r²SCAN predicts that a (110) slab of Sr₂OsH₆ (Fm3̄m) (8.0 Å thick film) has a computed smallest direct gap of 1.885 eV.
HISS gives a (001) slab of YBiO₄ (P2/c) (5.4 Å thick film) a computed smallest direct gap of 3.865 eV.
r²SCAN gives a (010) slab of Zn₂HfO₄ (Pbam) (4.8 Å thick film) a computed smallest direct gap of 3.442 eV.
HSE06 predicts that a (100) slab of TiGeO₄ (C2/m) (9.3 Å thick film) has a computed smallest direct gap of 3.963 eV.
GAM predicts that a (110) slab of Al₂CO (I4̄2d) (6.2 Å thick film) has a computed smallest direct gap of 1.946 eV.
PBEsol predicts that a (100) slab of Na₂MgSnSe₄ (I4̄) (10.3 Å thick film) has a computed smallest direct gap of 1.787 eV.
HISS gives the (11-20) surface of Mg2Cd3Se3Te2 (R3m) (6.6 Å film) a computed smallest direct gap of 2.847 eV.
HSE06 predicts that a slab model of the (110) surface of MgF₂ (thickness ≈ 10 Å, Cl substituted for the outermost F) has a computed smallest direct gap of 4.213 eV.
HSE06 gives a (100) slab of HfGeO₄ (P4̄2₁m) (6.9 Å thick film) a computed smallest direct gap of 5.016 eV.
HSE06 predicts that the (10-10) surface of Be3N2 (P63/mmc) (9.8 Å film) has a computed smallest direct gap of 4.062 eV. In experiments on Be3N2 (Ia-3), the band gap is 3.8 eV (film, ellipsometry).
HSE06 gives a (001) slab of pyrite-type GeN₂ (9.4 Å thick film) a computed smallest direct gap of 2.924 eV.
HSE06 predicts that K₂TeBr₄I₂ (C2/m) has a computed smallest direct gap of 2.778 eV.
evGW0@r2SCAN gives TeSe2 (C2) a computed smallest direct gap of 1.835 eV.
MS2 gives a (110) slab of Cd₂OS (I4̄2d) (7.7 Å thick film) a computed smallest direct gap of 1.221 eV.
sX-LDA gives a (110) slab of Cu₂SiO₃ (Cmc2₁) (4.7 Å thick film) a computed smallest direct gap of 3.185 eV.
r²SCAN predicts that a (112̄0) slab of HgIn₄As₄Se (R3m) (6.5 Å thick film) has a computed smallest direct gap of 1.126 eV.
HISS+SOC gives the (010) surface of BaHfSe3 (Cmcm) (10.7 Å film) a computed smallest direct gap of 1.450 eV.
TASK gives the (11-20) surface of Pb2CdTe3 (P-3m1) (11.1 Å film) a computed smallest direct gap of 1.518 eV.
HSE06 predicts that Cd₂HgS₂Te (Imm2) has a computed smallest direct gap of 0.885 eV.
HISS predicts that the (001) surface of KGaSe2 (C2/c) (5.4 Å film) has a computed smallest direct gap of 3.869 eV.
rMS-RPBEl gives AlHfNbO6 (P42nm) a computed smallest direct gap of 2.764 eV.
HSE12 predicts that a (100) slab of Pb₃Sn₂Se₂Te₃ (C2/m) (12.7 Å thick film) has a computed smallest direct gap of 0.885 eV.
HSE06 predicts that a (001) slab of ordered Cd₀.₅Zn₀.₅GeO₃ (C2/c) (10.6 Å thick film) has a computed smallest direct gap of 3.371 eV.
HSE06@PBE predicts that Cs₂Te₃ (Cmc2₁) has a computed smallest direct gap of 1.159 eV.